Calculated properties

With PBEsol, we obtain for the Ag-Cu-Ni-Sn compound AgCuNiSn [#31] a density of states within about 0.2 eV of the Fermi energy of 0.423 states/eV per atom. With r²SCAN, we obtain for a neutral nitrogen interstitial defect in yttrium boride YB6 [#221] (28-atom simulation cell) a maximum change in position of a host atom of 0.440 Å. With MACE-MPA-0+D3(BJ) (machine-learned potential), we obtain for BaPbSr2Ti4O12 [#123] a mean atomic volume of 12.3 A^3/atom. With PBE, we obtain for the strontium titanium tin oxide Sr2TiSnO6 [#127] a calculated bandgap energy of 1.96 eV. With r²SCAN, we obtain for the (1 1 0) surface of tantalum oxide TaO2 [#141] (4.3-Å-thick slab) a calculated bandgap energy of 0.00 eV. Experiment gives TaO2 (P42/mnm) a band gap of 0.3 eV (film, spectroscopic ellipsometry). Calculations on the (0 1 0) surface of lithium calcium gallium arsenide LiCa4GaAs4 [#8] (8.5-Å-thick slab) with PBE+D3(BJ) yield an EA of 3.35 eV. With r²SCAN, we obtain for the tungsten molybdenum nitride WMoN [#74] a density of states within about 0.2 eV of the Fermi energy of 0.487 states/eV per atom. Calculations on chlorine incorporated on the selenium sublattice (site 1 of 2) in Zn3SSe2 [#156] (site fraction 1/8) with PBE yield an a-axis lattice constant of 4.006 Å, a lattice constant c of 9.862 Å, a doped-site bond distance d_avg, averaged over the 4 nearest neighbours of 2.619 Å and a relative change in volume per atom of 2.229 %. Calculations on a neutral P vacancy (next to 4 Ga) in InGa2P2Sb [P3m1] (24-atom cell) with WC (remark: doubtful: the average over energy may be far from the value at the Fermi level itself, and can even change the other way) yield a density of states within about 0.4 eV of the Fermi energy of 0.202 states/eV per atom. With r2SCAN+SOC, we obtain for ordered W0.25Mo0.75C [#44] a density of states within about 0.2 eV of the Fermi energy of 0.178 states/eV per atom. With r²SCAN, we obtain for the (1 1 0) surface of Ni-Ru compound NiRu [#123] (10.9-Å-thick slab) a surface formation energy of 2.84 J m-2. With PBE+D3(BJ), we obtain for the (1 0 1) surface of copper oxide CuO [#131] (10.1-Å-thick slab) (remark: doubtful: it includes the strain energy of another functional's geometry) a surface formation energy of 0.97 J m-2. Calculations on the (10-10) surface of hexagonal antiperovskite Ba3NBi (6.7-Å-thick slab) with PBE yield a valence band maximum below the vacuum level of 3.09 eV. Calculations on w-BN [P63mc] with PBEsol yield a static dielectric constant κ of 6.8. When BN (hexagonal, P63/mmc) is measured, the static permittivity is 4.1 (ceramic). With PET-OMat-S+D3(BJ) (machine-learned potential), we obtain for chlorine incorporated on the sulfur sublattice (site 4 of 7) in ordered WS1.75Se0.25 [#8] (site fraction 1/14) a substitutional energy of 0.78 eV. Calculations on the (110) surface of zinc-blende AlP [F-43m] (7.8 Å film) with revPBE+D3(BJ) yield a valence band maximum below the vacuum level of 5.71 eV. Calculations on the (11-20) surface of ordered AlP0.5As0.5 [#156] (9.9-Å-thick slab) with PBE yield an average nearest-neighbour interatomic distance of 2.383 Å, a geometric slab thickness excluding atomic radii of 8.516 Å and a shortest interatomic contact of 2.317 Å. Calculations on Si substituting for As in Ag3AsS3 [R3c] (25% Si) with r²SCAN yield a total spin magnetic moment of the cell of 0.999 μ_B and a max. atomic spin moment m_s of 0.239 μ_B. With LDA, we obtain for a 2D sheet of MoSeTe [#8] (1 layer thick) (remark: doubtful: it includes the strain energy of another functional's geometry) a formation enthalpy of -0.43 eV atom⁻¹. With MACE-MPA-0 (machine-learned potential), we obtain for MgZnSi2O6 [#146] a mean atomic volume of 9.1 A^3/atom. Calculations on HfGe2Si3N8 [Cm] with PET-OMat-S (machine-learned potential) (remark: doubtful: the cell and its end members may not have kept one structure) yield a mixing enthalpy with respect to Imm2 Ge3Si3N8 and Imm2 Hf3Si3N8 of 70.87 meV atom⁻¹. Calculations on the (1 1 0) surface of half-Heusler YAuSn (11.7-Å-thick slab) with PBEsol yield a WF of 3.97 eV. With vdW-DF-cx, we obtain for the La-Bi compound LaBi2 [#64] (remark: doubtful: it includes the strain energy of another functional's geometry) a formation enthalpy of -0.73 eV atom⁻¹. With r2SCAN+SOC, we obtain for the (10-10) surface of tantalum nitride TaN [#194] (5.1-Å-thick slab) a WF of 3.74 eV. In experiments on TaN (phase not stated), the work function is 4.3 eV (film, approximate, gate metal).